First-principles data

theta-TaN [P-6m2], F substituting for N, 1 in 18 by r2SCAN+rVV10 -> density of states within about 0.4 eV of the Fermi energy 0.150 states/eV per atom
Mg3Zn8Ga [Cm], neutral Zn vacancy (site 2 of 6), 36-atom cell by r2SCAN -> average outward breathing displacement of the defect's nearest neighbours -0.127 Å, maximum displacement of a host atom from its unrelaxed position 0.167 Å
Ca2SnS2O2 [Pbam] by r2SCAN (remark: doubtful: the cell and its end members may not have kept one structure) -> enthalpy of mixing ΔH_mix from the Pbam end members Ca₂SnO₄ and Ca₂SnS₄ 212.8 meV atom⁻¹
D022 vanadium trialuminide, Ca-on-vanadium substitution, 1 in every 9 substituted by r2SCAN -> density of states within about 0.4 eV of the Fermi energy 0.284 states/eV per atom
HfZrCoSi2 [C2/m], (010) surface, 5.8 Å film by r2SCAN -> density of states within about 0.2 eV of the Fermi energy 0.865 states/eV per atom
LaAuO [R-3m], (11-20) surface, 4.1 Å film by PBEsol -> surface energy γ 0.73 J m-2
YPd₅Ga [P4/mmm, #123], neutral Y-site vacancy, cell size N_atoms = 28 by r2SCAN+D3(BJ) -> density of states within about 0.4 eV of the Fermi energy 0.547 states/eV per atom
scandium nickel borocarbide(1 0 0) surface [I4/mmm, #139], 6.7 Å thick by r2SCAN+rVV10 -> density of states within about 0.2 eV of the Fermi energy 0.540 states/eV per atom
FeIr₂Pt [I4̄m2, #119] by PET-OMat-S (machine-learned potential) -> average volume per atom 13.8 A^3/atom
NbRuNiAl [F4̄3m, #216] by BEEF-vdW -> density of states within about 0.4 eV of the Fermi energy 0.958 states/eV per atom
Cs2MnSnTe4 [P-1], Bi substituting for Mn, 1 in 4 by r2SCAN -> ΔE_sub 1.97 eV
Ag₈As [I4/mmm, #139], Li-on-Ag substitution (next to 11 Ag and 1 As), 1 in every 24 substituted by r2SCAN -> ΔE_sub -0.62 eV
ordered AlTe₀.₇₅S₀.₂₅ [Pm3̄m, #221] by r2SCAN-L -> average volume per atom 23.1 A^3/atom
Hf₃Se₂ [I4/mmm, #139], 2D sheet, 1L nanosheet by rVV10 -> cleavage energy Ecl 0.56 J m-2
gallium arsenide, Br-on-As substitution, 1 in every 27 substituted by LDA -> calculated largest gap near EF 0.239 eV, calculated highest occupied to lowest unoccupied eigenvalue gap 0.000 eV; vs lab value: undoped GaAs (sphalerite, F-43m): band gap = 1.43 eV (at Γ)
strontium aluminum niobate [Fm3̄m, #225], Ru-on-Nb substitution, 1 in every 4 substituted by r2SCAN (remark: doubtful: two programs disagree under PBEsol) -> maximum local spin moment 1.973 Bohr magnetons
KAuBr₃(1 0 0) surface [C2/m, #12], 10.8 Å thick by HSE06 (remark: doubtful: it includes the strain energy of another functional's geometry) -> surface energy γ 0.11 J m-2
Pt₇AlGe₂(1 0 0) surface [I4/mmm, #139], 6.0 Å thick by r2SCAN+D3(BJ)-ATM -> work function 5.04 eV
LiLa₂O₃H(0 1 0) surface [Immm, #71], 7.5 Å thick by BLYP+D3 -> ionization potential (IP) 4.11 eV
TiNb₂WAl₁₂ [Cmm2, #35] by BEEF-vdW -> density of states within about 0.4 eV of the Fermi energy 0.215 states/eV per atom
Ba₃Rh₂BiO₉ [P3̄m1, #164], neutral native Bi interstitial, 30-atom simulation cell, with respect to the elemental phases by PBEsol -> energy of formation 3.01 eV
Y₃Ir₇B₂ [C2/m, #12], neutral Ir-site vacancy (6-fold site), cell size N_atoms = 36 by r2SCAN+SOC -> density of states within about 0.4 eV of the Fermi energy 0.691 states/eV per atom
GaAl₂B₂N₅ [Imm2, #44] by HSE06 -> calculated lowest direct band-gap energy E_dir 4.112 eV
Pb₂CdS₃(1 0 0) surface [Imm2, #44], 10.6 Å thick by HSE06 -> calculated lowest direct band-gap energy E_dir 0.925 eV
InGaAlSb₃ [P2, #3] by LDA -> calculated highest occupied to lowest unoccupied eigenvalue gap 0.078 eV
MnNi₂Zn [I4/mmm, #139] by PBEsol -> formation energy per atom -0.15 eV atom⁻¹
Sr2CoTeO6 [P21/c], Sb substituting for Co, 1 in 4 by HISS -> calculated largest gap near EF 2.152 eV, calculated highest occupied to lowest unoccupied eigenvalue gap 0.000 eV, net magnetic moment of the simulation cell (spin only) 8 Bohr magnetons, maximum local spin moment 2.705 Bohr magnetons
CoNi₂Zn(1 0 0) surface [I4/mmm, #139], 7.1 Å thick by LDA -> work function 4.70 eV
Ba₂CaBiO₆(112̄0) surface [R3̄, #148], 12.3 Å thick by r2SCAN -> surface energy γ 0.93 J m-2
MgPt₄PdSb [P4/mmm, #123], neutral Pd-on-Mg antisite, 28-atom simulation cell, with respect to the elemental phases by PBEsol -> energy of formation 2.37 eV
Ni3Al2 [Fdd2], Co substituting for Ni (site 1 of 2), 1 in 18 by LDA -> density of states within about 0.4 eV of the Fermi energy 0.674 states/eV per atom
Sr₅Ta₄O₁₅ [P3̄m1, #164] by M08-HX -> calculated VBM–CBM gap 7.32 eV; vs lab value: band gap = 4.75 eV (powder)